Calculated properties

[DFT-r2SCAN] (001)-oriented Sc7Hg4B12 surface [#166]: specific surface energy = 0.40 J/m²
[DFT-r2SCAN] HoScReOs3 [#160]: density = 15.44 g/cm3, energy relative to the most stable decomposition products = 54 meV per atom, electronic DOS g(E_F) = 0.92 per eV per atom
[DFT-r2SCAN] (021)-oriented LaGa4Ge2 surface [#5]: specific surface energy = 0.56 J/m²
[DFT-PBEsol] (31-2)-oriented La4YON4 surface [#12]: vacuum work function = 1.60 eV
[band alignment (HSE06, as a correction to r²SCAN)] (210)-oriented orthorhombic Y2TiO5 surface, against: GaAs: ΔE_c relative to GaAs (HSE06) = 1.82 eV, hole barrier height Φ_h from GaAs (HSE06) = 2.01 eV, minimum band offset relative to GaAs (HSE06) = 1.82 eV
[DFT-HSE06] RbHfAsS [#129]: theoretical band gap = 0.35 eV
[DFT-HSE06] BiScO4 [#83]: theoretical band gap = 2.54 eV
[BEEF-vdW, on RPBE's structures] (111)-oriented CaF2-type platinum dialuminide surface: ΔE_ads of H* (DFT, BEEF-vdW) = 0.00 eV, E_ads of CO (BEEF-vdW) = -0.43 eV, BEEF-vdW adsorption energy difference E_ads(H) − E_ads(CO) = 0.42 eV
[r²SCAN+rVV10] monoclinic indium germanate: ΔE_f = -1.88 eV per atom
[DFT-HSE06] HgW2Se2S2 [#6]: theoretical band gap = 0.58 eV
[DFT-r2SCAN] Cs2CrO4 [Pnma]: cell volume per atom = 21.3 Å³ per atom; vs experiment: volume 20.71 Å³/atom (diffraction)
[DFT-HSE06] RbReF6 [#148]: theoretical smallest valence-to-conduction band separation at the same k-point = 1.97 eV, theoretical fundamental gap including spin–orbit effects = 1.93 eV
[DFT-HSE06] Mg3Zn11O14 [Cm]: theoretical smallest valence-to-conduction band separation at the same k-point = 3.12 eV
[DFT-r2SCAN] Y2ThPt [#62] (remark: the magnetic order is undecided): maximum local magnetic moment = 0.08 μ_B, net magnetization = 0.07 T, magnitude of the spin polarization at the Fermi level = 12 %, energy of the lowest non-ferromagnetic order relative to the ferromagnetic state = 2.1 meV per magnetic atom
[DFT-r2SCAN] (101)-oriented Cu2RhSiS4 surface [#121]: r2SCAN molecular adsorption energy of H2 = -0.36 eV
[r²SCAN+U] KNi2AlO6 [#176]: theoretical band gap = 2.19 eV